With r²SCAN, we obtain for ZnPdIr₂Mg₂Y₃ [Amm2] a volume per atom of 20.2 A^3/atom. With r²SCAN, we obtain for Cd₅As₃O₁₂Cl [P6₃/m] a volume per atom of 13.7 A^3/atom. Calculations on IrNiCo [Imm2] with r²SCAN yield a volume per atom of 12.1 A^3/atom. Calculations on AlBaH₄I [C2/m] with r²SCAN yield a volume per atom of 20.2 A^3/atom. With r²SCAN, we obtain for Ba₃GdB₃O₉ [R3̄] a volume per atom of 14.6 A^3/atom. With r2SCAN+rVV10, we obtain for Hg₂PBrCl [C2/m] a volume per atom of 24.5 A^3/atom. With r²SCAN, we obtain for Cu₄La₃Ge₄ [Immm] a volume per atom of 20.2 A^3/atom. Calculations on Ho₃TbLi₄Te₈ [R3̄m] with r2SCAN+rVV10 yield a volume per atom of 28.1 A^3/atom. With r²SCAN, we obtain for Mn2AgAu6 [C2/m] a volume per atom of 17.0 A^3/atom. When AgNO2 (Imm2) is measured, the volume is 14.10 Å³/atom (diffraction). With r2SCAN+rVV10, we obtain for AgNO₂ (silver nitrite) [C2] a volume per atom of 12.7 A^3/atom. Experimentally, Cu12Ba4Rb6Se13 (Im-3) has a volume of 25.77 Å³/atom (273 K, diffraction). With r2SCAN+rVV10, we obtain for Cu₁₂Ba₄Rb₆Se₁₃ [Im3̄] a volume per atom of 25.1 A^3/atom. With r²SCAN, we obtain for BiLaBa₂O₆ [I4/m] a volume per atom of 17.0 A^3/atom. With r²SCAN, we obtain for FeCr₉B₆ [I4/m] a volume per atom of 9.1 A^3/atom. Calculations on AlYBaTe₄ [P2₁/m] with r2SCAN+rVV10 yield a volume per atom of 34.2 A^3/atom. With r²SCAN, we obtain for HfZr3Bi2As2 [P3m1] a volume per atom of 22.9 A^3/atom. As measured, KLiYF5 (P21/c) has a volume of 13.68 Å³/atom (diffraction). Calculations on KLiYF5 [P21/c] with r²SCAN yield a volume per atom of 13.5 A^3/atom. With r²SCAN, we obtain for AuAg₅Mg₄ [C2/m] a volume per atom of 17.7 A^3/atom. Calculations on Sr2AgSi [R3m] with r2SCAN+rVV10 yield a volume per atom of 34.3 A^3/atom. Calculations on Al₂Zn₂Ce [I4/mmm] with r²SCAN yield a volume per atom of 19.2 A^3/atom. With r²SCAN, we obtain for Sn₂AgCuCa [I4̄m2] a volume per atom of 23.0 A^3/atom. With r²SCAN, we obtain for BiInAu₂ [Pm] a volume per atom of 23.1 A^3/atom. Calculations on TbLa₂Cs₃Se₆ [C2/m] with r2SCAN+rVV10 yield a volume per atom of 34.5 A^3/atom. Calculations on Zn₆Hf₅Sc [Immm] with r²SCAN yield a volume per atom of 17.7 A^3/atom. Calculations on Al₂Cu₅Te₇ [C2] with r2SCAN+rVV10 yield a volume per atom of 26.0 A^3/atom. Calculations on Zn3AsIBr2 [Pm] with r2SCAN+rVV10 yield a volume per atom of 28.3 A^3/atom. Calculations on W2Fe3Si [P63/mmc] with r²SCAN yield a volume per atom of 12.6 A^3/atom. With r²SCAN, we obtain for Y8As4S3 [C2/m] a volume per atom of 24.3 A^3/atom. Calculations on FeMgPb₂O₆ [R3] with r2SCAN+U yield a volume per atom of 12.3 A^3/atom. With r²SCAN, we obtain for Zr2V2Ru [I4/mmm] a volume per atom of 17.3 A^3/atom. With r2SCAN+rVV10, we obtain for C₂H₈Br₃CuNO [P1̄] a volume per atom of 12.6 A^3/atom. With r²SCAN, we obtain for Ga₂Au₃Ca₃ [Cmcm] a volume per atom of 22.6 A^3/atom. Calculations on Rh₄Ti₃Si [Pmma] with r²SCAN yield a volume per atom of 14.2 A^3/atom.